Calculated properties

Task: estimate the r2SCAN result for As substituting for N (site 1 of 3) in Mg2TiSiN4 in Pmn21 (1 in 16).
Answer: calculated largest eigenvalue gap in the neighborhood of the Fermi level 1.662 eV and calculated ε(lowest unoccupied) − ε(highest occupied) 1.662 eV

Task: estimate the DD-PBE0 result for the neutral V_Ba defect in orthorhombic CdBaS₂ in Pnma (32 atoms per supercell) (remark: doubtful: the cells may be in different spin or electronic states, so their differences needn't come from the stated change).
Answer: calculated largest eigenvalue gap in the neighborhood of the Fermi level 2.339 eV

Q: What does r2SCAN give for the neutral Heᵢ defect in hexagonal CuLuO₂ in P6₃/mmc (32 atoms per supercell)?
A: The calculated largest eigenvalue gap in the neighborhood of the Fermi level is 2.364 eV and the calculated ε(lowest unoccupied) − ε(highest occupied) is 2.364 eV.

Q: What does HSE06 give for the Bi_Sb defect (site 2 of 2) in monoclinic ordered AlAs₀.₄Sb₀.₆ in Cm (1 of 9 replaced)?
A: The calculated largest eigenvalue gap in the neighborhood of the Fermi level is 1.281 eV and the calculated ε(lowest unoccupied) − ε(highest occupied) is 1.281 eV.

Task: estimate the HSE06 result for Se substituting for O (site 3 of 5) in B-type Sc2O3 in C2/m (1 in 27).
Answer: calculated largest eigenvalue gap in the neighborhood of the Fermi level 3.921 eV and calculated ε(lowest unoccupied) − ε(highest occupied) 3.921 eV
In experiments on undoped Sc2O3 (Ia-3), the optical gap is 5.65 eV (polycrystal, Tauc analysis of the UV absorption edge).

Q: What does HSE06 give for gamma-InSe in R3m?
A: The calculated largest eigenvalue gap in the neighborhood of the Fermi level is 1.152 eV and the calculated ε(lowest unoccupied) − ε(highest occupied) is 1.152 eV.
Measurements on it find a band gap of 1.35 eV (layered bulk crystal, polytype not specified, optical transmission).

Q: What does HSE06 give for a neutral Na vacancy in NaAsS2 in Cc (32-atom cell) (remark: doubtful: the moment doesn't fit the electron count, so bands are partly filled on this k-mesh)?
A: The calculated largest eigenvalue gap in the neighborhood of the Fermi level is 2.003 eV, the calculated ε(lowest unoccupied) − ε(highest occupied) is 0.000 eV, the net μ_spin per cell is 0.503 Bohr magnetons and the largest local spin magnetic moment μ_spin is 0.159 Bohr magnetons.
In experiments on undoped NaAsS2 (P21/c), the band gap is 2.23 eV.

Q: What does HLE16 give for monoclinic ordered ZnSe₀.₅Te₀.₅ in Cm?
A: The calculated largest eigenvalue gap in the neighborhood of the Fermi level is 1.999 eV and the calculated ε(lowest unoccupied) − ε(highest occupied) is 1.999 eV.
When ZnSe0.5Te0.5 (alloy, F-43m) is measured, the band gap is 2.3 eV.